DFT results

At the rev-vdW-DF2 level, BiSF (P63mc) (remark: doubtful) shows a conduction-band effective mass of 0.41 mₑ.
At the B3LYP level, hexagonal cadmium telluride shows a calculated minimum direct energy gap of 1.668 eV. In experiments on CdTe (P63mc), the band gap is 1.47 eV (film, UV-Vis absorption).
At the PET-OMat-S (machine-learned potential) level, Pd5Al3 (Cmmm) shows a GH of 62.99 GPa, a Young's modulus E in the Hill approximation of 166.5 GPa, a highest Gamma-point phonon wavenumber of the calculated cell of 363.2 cm^-1, an isotropic Poisson ratio (VRH) of 0.322, a polycrystalline longitudinal elastic wave velocity vl of 5.258 km s⁻¹ and an isotropic aggregate VS of 2.695 km s⁻¹.
According to OFR2, TiRuAs (P-62m) (on the lattice of TiFeAs) has a DOS near EF (about ±0.2 eV) of 0.667 states/eV per atom.